First-principles data

[r2SCANh] In2Li2SiSe6 (Cc, #9): calculated smallest direct gap = 2.58 eV [observed: optical gap 2.54 eV (at an unstated temperature)]
[BEEF-vdW, Reuss's bound, as under hydrostatic pressure] stibnite Sb2S3 (Pnma): incompressibility = 13 GPa [observed: bulk modulus 26.9 GPa (pressure-volume equation of state)]
[LAK] Fe2Ge3 (P-4c2, #116): formation enthalpy = 0.33 eV per atom
[PBEsol] chalcopyrite CdGeAs2 (I-42d, #122): formation enthalpy = -0.06 eV per atom [observed: formation enthalpy -64.8 kJ/mol]
[r2SCAN with spin-orbit coupling, by independent particles and with the shift to HSE06's gap, at long wavelengths] rock salt LiI, at the r2SCAN+rVV10 geometry: refractive index = 2.03, optical birefringence = 0.000 [observed: refractive index 1.96 (298 K, Eu-activated)]
[PBE] Lu5Si3 (P63/mcm, #193): unit-cell edge length a = 8.214 Å, lattice parameter c = 6.148 Å [observed: a = 8.2, c = 6.142 Å (diffraction)]
[r2SCANh] W (Im-3m): elastic modulus C33 = 588 GPa, elastic modulus C44 = 170 GPa, elastic modulus C66 = 170 GPa [observed: C44 152.7 GPa (single crystal, 293 K, ultrasonic)]
[PBE+D3] α-MnS (remark: D3 may have made this false): formation enthalpy = -0.72 eV per atom [observed: formation enthalpy -204.2 kJ/mol (298 K)]
[PBEsol] eta-Ni3Ti: mean atomic volume = 11.3 Å3/atom [observed: volume 11.67 Å³/atom (diffraction)]
[PBEsol] cubic Laves phase Al2La (Fd-3m, #227): unit-cell edge length a = 8.060 Å [observed: a = 8.125 Å (C15)]
[HSEsol] 2H-AlN: unit-cell edge length a = 3.094 Å, lattice parameter c = 4.945 Å [observed: a = 3.11, c = 4.98 Å (wurtzite, 300 K)]
[revTPSS] Mo3Mn2O8 (P63mc, #186): mean atomic volume = 11.4 Å3/atom [observed: volume 11.48 Å³/atom (293 K, diffraction)]
[r2SCAN+U] T′-CuNd2O4 (I4/mmm, #139): unit-cell edge length a = 3.957 Å, lattice parameter c = 12.247 Å [observed: a = 3.949, c = 12.187 Å (293 K, diffraction)]
[LDA] hcp Co: incompressibility = 275 GPa [observed: bulk modulus 191 GPa]
[RPBE] InI (Cmcm, #63) (remark: it relaxed far from the starting structure): high-frequency relative permittivity = 4.20 [observed: electronic permittivity 7.7]
[HSE06] α-KNO3 (Pnma, #62) (remark: of the electrons alone, at long wavelengths): refractive index = 1.41, optical birefringence = 0.149 [observed: refractive index 1.335 (at 589 nm, lower of two listed indices), size of the birefringence 0.172 (niter, single crystal, at 589 nm)]